r²SCAN gives CsNbN2 (Fd-3m) an electron DOS mass of 0.69 m0, a density of states effective mass of holes m_dh of 4.31 m0, a minimum CB to CB+1 separation ΔE_min around the CBM of 0.00 eV, a smallest principal value of the conduction-band effective mass tensor of 0.43 m0, an effective electron mass m_n* in the direction of largest mass of 0.43 m0 and an energy separation between the CBM and the opposite-spin conduction band edge of 0.00 eV.
HSE06 gives dithallium tritelluride (Tl2Te3) (C2/c) a calculated min. direct gap of 1.10 eV. In experiments on Tl2Te3 (C2/c), the band gap is 0.7 eV (single crystal, conductivity and Hall effect).
r2SCAN+rVV10 gives MgCd2Se3 (Imm2) a calculated min. direct gap of 1.67 eV.
GGA-PBEsol gives Ti2SiN (P6_3/mmc) a calculated energy band gap of 0.00 eV.
r2SCAN+rVV10 predicts that the Ag2CdGeTe3Se (001) surface (Cm) has a surface energy per unit area of 0.34 J/m².
r²SCAN gives VNi2Ir (P4/mmm) a modulus of rigidity (G) of 136 GPa and a Young's modulus of 348 GPa.
r²SCAN gives the Fe3AlC (10-11) surface (R-3m) (remark: on the FeAl side of (10−11), N next to Al and Fe, H to Fe) a final-state energy for NH3 dissociation onto adjacent sites (r2SCAN) of -1.30 eV.
GGA-PBEsol predicts that the Hf3Si2 (221) surface (P4/mbm) has a surface energy per unit area of 2.34 J/m².